{"formula": "ZnSnO3", "sg": "C2/m", "case": "(100) surface, 18.9 Å film", "xc": "LAK", "remark": "doubtful: it includes the strain energy of another functional's geometry", "surface energy per unit area [J/m^2]": 0.85}
{"formula": "Ag₄Br₃Cl", "sg": "Pm-3m, no. 221", "xc": "LDA", "formation energy from the elements [eV/atom]": -0.51}
{"formula": "ScCdSn", "sg": "P-62m, no. 189", "xc": "PBE", "atomic volume [Å^3/atom]": 23.9}
{"formula": "CsCl-type VMn", "case": "(110) face, 4.0 Å film", "xc": "revPBE", "remark": "doubtful: it includes the strain energy of another functional's geometry", "surface energy per unit area [J/m^2]": 2.89}
{"formula": "GeSb₂Se₂Te₂", "sg": "R3m, no. 160", "case": "atomically thin sheet, 1 layer", "xc": "rev-vdW-DF2", "remark": "doubtful", "electron affinity χ [eV]": 5.50}
{"formula": "vacancy-ordered double perovskite Rb₂PtI₆", "xc": "PBE+SOC", "calculated band gap [eV]": 0.20, "experiment": "band gap 1.33 eV (powder)"}
{"formula": "VTaC₂", "sg": "I4₁/amd, no. 141", "case": "Mn at the Ta position (Mn(Ta)), 1 in 8", "xc": "PET-OMat-S (machine-learned potential)", "ΔE_sub [eV]": 1.89}
{"formula": "Al3InAs2Sb2", "sg": "Fmm2", "xc": "PET-OMAD-S+D3(BJ) (machine-learned potential)", "incompressibility [GPa]": 59}
{"formula": "GeSi5N8", "sg": "Pm", "case": "neutral Ge-on-Si antisite (site 5 of 5), 28-atom cell, from the pure elements", "xc": "optB88-vdW", "remark": "doubtful: it includes the strain energy of another functional's geometry", "formation energy [eV]": 2.96}
{"formula": "CaZn₂Sb₂", "sg": "P-3m1, no. 164", "case": "(11-20) face, 6.6 Å film", "xc": "PBEsol", "ionization potential (IP) [eV]": 4.04}
{"formula": "MnTe2", "sg": "Pa-3", "case": "As substituting for Te, 1 in 16", "xc": "PBEsol", "remark": "not the ground state", "lattice parameter a [Å]": 6.419, "average distance from the impurity site to the 4 nearest atoms [Å]": 2.604, "relative change in volume per atom [%]": 6.259}
{"formula": "Cr₂In", "sg": "I4/mmm, no. 139", "case": "(110) face, 6.4 Å film", "xc": "LDA", "remark": "doubtful: it includes the strain energy of another functional's geometry", "surface energy per unit area [J/m^2]": 1.91}
{"formula": "CoGa₂", "sg": "P4/mmm, no. 123", "xc": "vdW-DF-cx", "density of electronic states g(E) within roughly 0.2 eV on either side of the Fermi level [states/eV per atom]": 0.468, "mean Fermi velocity ⟨v_F⟩ [10⁵ m/s]": 4.909}
{"formula": "MoW2Al", "sg": "Imm2", "xc": "PW91", "calculated band gap [eV]": 0.00}
{"formula": "CuPt-ordered Ga₂PAs", "case": "(11-20) face, 6.0 Å film", "xc": "PBE", "ionization potential (IP) [eV]": 5.19}
{"formula": "zinc-blende GaP", "xc": "r2SCAN", "atomic volume [Å^3/atom]": 20.2, "experiment": "volume 20.24 Å³/atom (diffraction)"}
{"formula": "Ni₃TeO₆", "sg": "R3, no. 146", "case": "Nb at the Te position (Nb(Te)), 1 in 4", "xc": "r2SCAN", "remark": "not the ground state", "net magnetic moment of the simulation cell (spin only) [μB]": 23, "largest local spin magnetic moment μ_spin [μB]": 1.649}
{"formula": "Ta₂O₅", "sg": "Cmmm, no. 65", "case": "N at the O position (N(O)) (site 3 of 3), 1 in 20", "xc": "LDA", "net magnetic moment of the simulation cell (spin only) [μB]": 1.001, "largest local spin magnetic moment μ_spin [μB]": 0.432}
{"formula": "Zr₂SnGeSi₂N₈", "sg": "Pm, no. 6", "xc": "LDA", "electron effective mass [m_0]": 0.68}
{"formula": "CrTiCN", "sg": "P4/mmm", "xc": "LDA", "remark": "not the ground state", "net magnetization [μ_B/atom]": 0.39}
{"formula": "cubic SiP₂", "case": "(001) face, 5.7 Å film", "xc": "optB88-vdW", "electron work function [eV]": 4.80}
{"formula": "rutile TiO2", "sg": "P42/mnm", "case": "(001) surface, 7.3 Å film", "xc": "PBE", "electron affinity χ [eV]": 4.05, "experiment": "TiO2 (rutile, P42/mnm): electron affinity 4 eV"}
{"formula": "2H-SnS₂", "sg": "P-3m1, no. 164", "case": "atomically thin sheet, 1 layer", "xc": "LDA", "ionization potential (IP) [eV]": 6.92, "experiment": "SnS2 (P-3m1): ionisation energy 6.54 eV"}
{"formula": "ZrPtSe₃Te", "sg": "P3m1, no. 156", "xc": "r²SCAN+D3(BJ)", "lattice parameter a [Å]": 3.818, "lattice parameter c [Å]": 11.77}